DFT results

[WC] CaPb3 (Pm-3m) (remark: doubtful): DOS within ~0.4 eV of EF = 0.475 states/eV per atom
[PBEsol] HfNb3C4 (Pm-3m): DOS within ~0.4 eV of EF = 0.324 states/eV per atom, highest zone-center phonon frequency of the computed cell = 654.6 cm⁻¹
[PBE] pyrite-type RhSe2: DOS within ~0.4 eV of EF = 0.673 states/eV per atom
[PW91] Al2Ir (P4/mmm, No. 123): DOS within ~0.4 eV of EF = 0.322 states/eV per atom
[r²SCAN] ZrTaC2 (P4/mmm, No. 123), 1 + 1 superlattice (remark: doubtful): DOS within ~0.4 eV of EF = 0.262 states/eV per atom
[PBEsol] α-Sn (Fd-3m): DOS within ~0.4 eV of EF = 0.089 states/eV per atom, VRH shear modulus G = 21.54 GPa, VRH Young's modulus = 55.12 GPa, C11 = 62.01 GPa, C12 = 31.37 GPa, C44 = 27.07 GPa; vs measured: C11 69 GPa (cubic, single crystal), C12 29 GPa (diamond), C44 36.2 GPa (gray tin, 300 K); Sn (I41/amd): shear modulus 20 GPa, Young's modulus 44.3 GPa (tensile)
[PBEsol] B1 ScSb: DOS within ~0.4 eV of EF = 0.219 states/eV per atom, VRH shear modulus G = 37.67 GPa, VRH Young's modulus = 96.19 GPa, C11 = 167.9 GPa, C12 = 23.82 GPa, C44 = 23.65 GPa
[r²SCAN] Mg4Rh3Au (Im-3m, No. 229): DOS within ~0.4 eV of EF = 0.395 states/eV per atom, ΔE_mix vs. Pm-3m MgRh and Pm-3m MgAu = -36.74 meV per atom
[LDA] Hf4CN3 (Pm-3m, No. 221) (remark: doubtful): DOS within ~0.4 eV of EF = 0.255 states/eV per atom
[r²SCAN] ZrV (Pm-3m, No. 221): DOS within ~0.4 eV of EF = 0.798 states/eV per atom, spin polarization P close to the Fermi level = -33.60 %, largest atomic spin magnetic moment = 2.086 Bohr magnetons
[SCAN] Ru2RhAl3 (P-3m1, No. 164) (remark: doubtful): DOS within ~0.4 eV of EF = 0.463 states/eV per atom
[PBEsol] TiN: DOS within ~0.4 eV of EF = 0.398 states/eV per atom, VRH shear modulus G = 187.8 GPa, VRH Young's modulus = 466.0 GPa, C11 = 606.4 GPa, C12 = 146.5 GPa, C44 = 163.9 GPa; vs measured: shear modulus 192 GPa (cubic), Young's modulus 345 GPa, C11 631 GPa (cubic), C12 165 GPa (cubic), C44 163 GPa (cubic)
[PW91] Ta3NbC4 (Pm-3m, No. 221) (remark: doubtful): DOS within ~0.4 eV of EF = 0.319 states/eV per atom
[LDA] B2 CoAl (Pm-3m, No. 221) (remark: doubtful): DOS within ~0.4 eV of EF = 0.401 states/eV per atom
[PBEsol] Mo: DOS within ~0.4 eV of EF = 0.650 states/eV per atom, VRH shear modulus G = 125.5 GPa, VRH Young's modulus = 327.5 GPa, C11 = 492.2 GPa, C12 = 174.1 GPa, C44 = 107.0 GPa; vs measured: shear modulus 120 GPa (polycrystal, arc-cast), Young's modulus 330 GPa (bcc, 293 K), C11 455 GPa (single crystal), C12 176 GPa (bcc, single crystal, 298 K), C44 110 GPa (single crystal, 293 K, ultrasonic)
[PBEsol] Au: DOS within ~0.4 eV of EF = 0.321 states/eV per atom, VRH shear modulus G = 23.64 GPa, VRH Young's modulus = 67.86 GPa, C11 = 191.8 GPa, C12 = 165.4 GPa, C44 = 34.90 GPa; vs measured: shear modulus 27.6 GPa (polycrystal, wire, torsional vibration), Young's modulus 77 GPa (298 K, commercially pure), C11 186 GPa (fcc, single crystal, 298 K), C12 157 GPa (fcc), C44 42.4 GPa (single crystal, 300 K)